First-principles data

r²SCAN+U run on Mn₂Ti₃SnO₁₂ (P4̄2₁m) finished: volume per atom = 10 Å^3/atom
r²SCAN run on L12 PdCu₃ (Pm3̄m) finished: volume per atom = 12 Å^3/atom; vs measured: volume = 12.56 Å³/atom (diffraction)
r²SCAN+rVV10 run on NaAgSiS3 (P21), no spin finished: volume per atom = 21 Å^3/atom
r²SCAN run on GdGa18B5N24 (P1) finished: volume per atom = 10 Å^3/atom
r²SCAN+rVV10 run on BaMn₂Bi₂ (I4/mmm) finished: volume per atom = 29 Å^3/atom
r²SCAN run on CaBi₂O₅ (Pbca) finished: volume per atom = 15 Å^3/atom
r²SCAN run on SrLaMgAsO₆ (R3) finished: volume per atom = 11 Å^3/atom
r²SCAN run on PbAs₂O₆ (C2/c) finished: volume per atom = 16 Å^3/atom
r²SCAN run on CuNiW4O11Te2 (I-4m2) finished: volume per atom = 16 Å^3/atom
r²SCAN+rVV10 run on SrSnAs2 (C2/c) finished: volume per atom = 29 Å^3/atom
r²SCAN+rVV10 run on AgBiS2 (R-3m) finished: volume per atom = 22 Å^3/atom; vs measured: AgBiS2 (P-3m1): volume = 22.79 Å³/atom (diffraction)
r²SCAN run on La₂CoRu (Amm2) finished: volume per atom = 25 Å^3/atom